Computed values

We ran r2SCAN on PdAg4Au4 (411) (I4/mmm) and found that its work function Φ is 4.63 eV.

We ran r2SCAN on Ti5Rh (Cmcm) and found that its calculated density is 5.65 g/cc, its formation energy with respect to competing phases is 101 meV atom⁻¹, its cohesive energy is 5.04 eV/atom and its density of states at the Fermi level is 1.24 per eV per atom.

We ran r2SCAN on ZnGaPS (Pmm2) and found that its calculated energy band gap is 1.18 eV.

We ran HSE06 on chalcopyrite MgGeP2 and found that its calculated lowest direct bandgap is 2.07 eV. Experiment gives MgGeP2 (sphalerite, F-43m) a band gap of 2.0 eV.

We ran r2SCAN+rVV10 on HgCdSeS (01-15) (R3m) (remark: may be polar) and found that its γ_surf is 0.54 J m-2.

When Ta2Be17 (R-3m) is calculated with the RPA on the volume (on r2SCAN's orbitals), the RPA atomic volume is 8.73 Å3/atom.

When ZnIn2SiAs4 (I-42m) is calculated with AFQMC on cohesion (against r2SCAN), the auxiliary-field quantum Monte Carlo correction to the cohesive energy is 0.06 eV/atom.

When the (001) surface of AgAl3As2Te2 (P-4m2) is calculated with r2SCAN, the ionization energy is 4.63 eV.

We ran r2SCAN+rVV10 on the (123) surface of AgCuZnGeTe4 (I-4) and found that its γ_surf is 0.52 J m-2.

When Bi2GeTe4 (R-3m) is calculated with HSE06, the calculated lowest direct bandgap is 1.03 eV. In experiments on it, the band gap is 0.2 eV.

When cubic AlAs is calculated with HSE06, the calculated energy band gap is 2.10 eV. Measurements on it find a band gap of 2.17 eV (298 K).

When SrGeTeO6 (P312) is calculated with AFQMC on cohesion (against r2SCAN), the auxiliary-field quantum Monte Carlo correction to the cohesive energy is -0.03 eV/atom.

When SbSe (P-3m1) is calculated with optB86b-vdW, the ΔHf is -0.21 eV/atom.

When Cs2HfO3 (Cmcm) is calculated with HSE06, the cell volume per atom is 21.7 Å3/atom.

When Mg4FeO5 (C2/m) is calculated with r2SCAN+U, the calculated density is 4.07 g/cc and the formation energy with respect to competing phases is 9 meV atom⁻¹.

When SnV6O12 (P-1) is calculated with r2SCAN+U (remark: not an altermagnet), the degree of spin polarisation of a current flowing in the best direction is 0.00 %, the maximum altermagnetic spin splitting is 0.00 eV and the avg. altermagnetic splitting ΔE_avg is 0.000 eV.

When Ge3Te4 (R-3m) is calculated with r2SCAN, the shear modulus G is 4 GPa and the tensile modulus is 12 GPa.

We ran r2SCAN+rVV10 on La4As3 (I-43d) and found that its magnetization M is 0.00 μ_B/atom.

We ran r2SCAN on ilmenite ZnSnO3 and found that its cell volume per atom is 11.4 Å3/atom.

We ran r2SCAN+rVV10 on EuHfF7 (P21) and found that its ΔHf is -4.05 eV/atom.

We ran diffusion Monte Carlo on cohesion (with LDA's fixed nodes) on Ca4Se3Cl2 (C2/m) and found that its DMC cohesive energy is 4.45 eV/atom.

We ran the RPA on the spins' coupling (on r2SCAN+U's orbitals) on NaCa3Fe3AlSi8O24 (P1) (remark: too small to rank the orders) and found that its E_AFM − EFM (RPA) is 0.0 meV per magnetic atom.

When Sr3Al2O6 (C2/m) is calculated with HSE06, the calculated lowest direct bandgap is 4.69 eV and the calculated E_gap with SO coupling is 4.54 eV. Measurements on Sr3Al2O6 (Pa-3) find a band gap of 6.3 eV.

We ran r2SCAN on FeSb2 (Pnnm) and found that its magnetization M is 0.14 μ_B/atom.

We ran PBEsol+DMFT at 600 K with a fixed double counting, paramagnetic on Ti5Ge3 (P63/mcm) and found that its band gap of the paramagnetic state from DMFT is 0.0 eV, its DMFT quasiparticle mass enhancement m*/mb is 1.25, its linear specific-heat coefficient γ (DMFT, per f.u.) is 16.1 mJ/(mol K²), its instantaneous on-site magnetic moment m_inst (DMFT) is 1.649 μ_B and its long-time local moment from DMFT is 0.19 μ_B. Experiment gives Ti5Ge3 (P63/mcm) a band gap of 0 eV (metallic, no gap).

When Ba2Ta5O9 (101) (P4/mmm) is calculated with r2SCAN, the γ_surf is 1.58 J m-2.

When Ba(SCN)2 (C2/c) is calculated with r2SCAN, the calculated energy band gap is 4.36 eV.

When MgS (F-43m) is calculated with AFQMC on cohesion (with the RPA's size correction), the AFQMC cohesive energy is 3.985 eV/atom and the correlation fraction of the cohesive energy (E_coh^corr/E_coh) is 27 %. Experiment gives MgS (Fm-3m) a cohesive energy of 185 kcal/mol (six-coordinate structure).

When GdHg3 (P63/mmc) is calculated with r2SCAN, the shear modulus G is 17 GPa and the tensile modulus is 47 GPa.

When SrSiO3 (Pm-3m) is calculated with HSE06, the calculated energy band gap is 4.73 eV.

We ran r2SCAN on Mn3O4 (I41/amd) and found that its calculated density is 4.88 g/cc, its formation energy with respect to competing phases is -55 meV atom⁻¹ and its cohesive energy is 5.09 eV/atom. Measurements on Mn3O4 (I41/amd) find a density of 4.72 g/cm³ (α) and a cohesive energy of 3226.6 kJ/mol (enthalpy of atomisation at 298 K).

When BaPbMnS4 (Fdd2) is calculated with r2SCAN+rVV10, the cell volume per atom is 27.5 Å3/atom.